Within r2SCAN, LiBiO3 [R-3c] (at p = 5 GPa) is found to have a length of lattice vector a of 5.311 angstrom, a c of 14.03 angstrom, a calculated density of 7.671 g/cm^3, a mean nearest-neighbour (NN) spacing of 1.910 angstrom, a smallest first-neighbour distance of lithium of 1.867 angstrom and a distance from Li to its farthest first-shell neighbor of 1.867 angstrom.

A sheet of In2SeS (+2% biaxial strain in its plane) was studied in PBE, where its E_strained − E_unstrained equals 4.652 meV per atom and its avg. in-plane σ2D (tension > 0) equals 1.270 N/m.

Within PBE, NiAgCu4Al2 [R3m] (-1.6% strain applied along the [11-20] axis) is found to have a volume per atom of 13.1 Å3/atom.

LaAlO3 [Imma] (+1% strain applied along the [001] axis) was studied in vdW-DF, where its calculated smallest valence-to-conduction band gap at the same k-point equals 3.980 eV. As measured, unstrained LaAlO3 (R-3c) has a band gap of 5.6 eV (single crystal, optical measurement).

Within AM05, La2NiLiSb4 [P-4m2] is found to have a density of states within about 0.2 eV of the Fermi energy of 0.419 states/eV per atom.

Within PBEsol, Zr2Ga3Al3 [I-4m2] (biaxial ε∥ = +0.8%, (001) plane) is found to have a length of lattice vector a of 4.001 angstrom, a c of 17.01 angstrom, a calculated density of 5.764 g/cm^3, a mean nearest-neighbour (NN) spacing of 2.825 angstrom, a smallest first-neighbour distance of aluminum of 2.829 angstrom and a distance from Al to its farthest first-shell neighbor of 3.020 angstrom.

Within PBE, a sheet of HfSnS2Se2 is found to have a length of lattice vector a of 3.719 angstrom, a b-axis lattice constant of 6.606 angstrom, a mean nearest-neighbour (NN) spacing of 2.587 angstrom, a distance between the outermost atomic planes of 3.087 angstrom, a smallest first-neighbour distance of sulfur of 2.500 angstrom and a distance from S to its farthest first-shell neighbor of 2.824 angstrom.

Within PBEsol, BaSn2PAs [P4mm] is found to have an E_f of -0.26 eV/atom.

Within PBEsol, TaAs [I41md] (biaxial ε∥ = +0.5%, (001) plane) is found to have a lowest q = 0 optical phonon frequency ν_opt (minus sign if imaginary) of 119.4 1/cm.

ScIn2AlO6 [R3] was studied in LDA (remark: doubtful), where its hole effective mass mh* harmonically averaged over directions equals 2.159 m0.

Within PBE, SrEuAl8 [Cmmm] (remark: doubtful) is found to have a density of states within about 0.2 eV of the Fermi energy of 0.342 states/eV per atom and a spin polarization P close to the Fermi level of 21.40 %.

Within r2SCAN, Mg5ZrCr4O15 [Pmm2] is found to have a net magnetization of 0.00 μ_B/atom.

Within LDA, BiScSb2Te6 [R3m] is found to have an E_f of -0.42 eV/atom.

NaLaTi2O6 [P4/mmm] (at 12 GPa) was studied in PBE0, where its calculated smallest valence-to-conduction band gap at the same k-point equals 4.532 eV.

InAlPSb [P-4m2] was studied in PBEsol, where its volume per atom equals 27.0 Å3/atom.

Sc2GaAlO6 [R3] (biaxial ε∥ = -1.5%, (0001) plane) was studied in LDA, where its average electron effective mass equals 2.24 m0.

Within PET-OMAD-S (machine-learned potential), rock salt HfC is found to have a Hill shear modulus of 160.0 GPa, an isotropic Young's modulus in the Voigt–Reuss–Hill (VRH) scheme of 388.8 GPa, a second-order elastic constant C11 of 513.5 GPa, a second-order elastic constant C12 of 84.03 GPa, a second-order elastic constant C44 of 131.2 GPa and a Hill-averaged Poisson ratio of 0.215. When it is measured, the shear modulus is 195 GPa (B1 NaCl, 298 K), the Young's modulus is 461 GPa (B1 NaCl, 298 K), the C11 is 500 GPa (B1 NaCl, 298 K), the C12 is 114 GPa (B1 NaCl, 298 K), the C44 is 180 GPa and the Poisson's ratio is 0.166 (ceramic).

Within PBE, Hf4Ni3Sb2As6 [P-4m2] is found to have an E_f of -0.56 eV/atom.

Mg4Te3S [Cm] was studied in AM05, where its hole effective mass mh* harmonically averaged over directions equals 0.510 m0.

Within HSE06@PBE, a sheet of SnS is found to have a CBM depth below vacuum of 2.87 eV.

MoCSi [I4mm] (biaxial ε∥ = +0.8%, (001) plane) was studied in PBEsol, where its density of states within about 0.2 eV of the Fermi energy equals 0.406 states/eV per atom, its average vF equals 4.670 10⁵ m/s, its E_strained − E_unstrained equals 1.682 meV per atom and its direction-averaged in-plane stress σip (positive for tension) equals 2.757 GPa.

SnSiN2O [Cc] was studied in PBE (remark: without LO-TO splitting), where its ω_max(Γ) equals 931 1/cm.

Ni11CdO16 [P-4m2] was studied in PBE+U, where its volume per atom equals 10.4 Å3/atom.

Within PBEsol, CaZnSeTe [R3m] is found to have an E_f of -1.00 eV/atom.

TiTaC2 [P4/mmm] was studied in PW91, where its density of states within about 0.2 eV of the Fermi energy equals 0.303 states/eV per atom and its average vF equals 6.686 10⁵ m/s.

GaAlNP [P3m1] (-2% uniaxial strain along [11-20]) was studied in PBEsol, where its lowest q = 0 optical phonon frequency ν_opt (minus sign if imaginary) equals 108.2 1/cm.

Within HSEsol, Zr3SiO8 [P4/mmm] is found to have a calculated band gap of 1.79 eV.

Within HSE06@PBE, ZrSi3O8 [Fmm2] is found to have a calculated band gap of 6.53 eV.

Within MACE-MPA-0 (machine-learned potential), gamma-CuI [F-43m] is found to have a B0 of 38 GPa. In the lab, it shows a bulk modulus of 36.6 GPa (powder, high-pressure neutron diffraction).

Within r2SCAN, ZnGe3O7 [C2] is found to have a calculated density of 5.373 g/cm^3, a mean nearest-neighbour (NN) spacing of 1.776 angstrom, a length of lattice vector a of 6.598 angstrom, a b-axis lattice constant of 8.044 angstrom, a c of 4.750 angstrom and a lattice parameter β (conventional cell) of 104.3 deg.

Within PET-OMat-S (machine-learned potential), Ni2Zn2SbAs [P4mm] (-0.5% uniaxial strain along [001]) (remark: without LO-TO splitting) is found to have an ω_max(Γ) of 224 1/cm.

Within LDA, an ultrathin sheet of ScSnSbSe4 is found to have a mean in-plane stiffness (2D Young's modulus) of 95.30 N/m.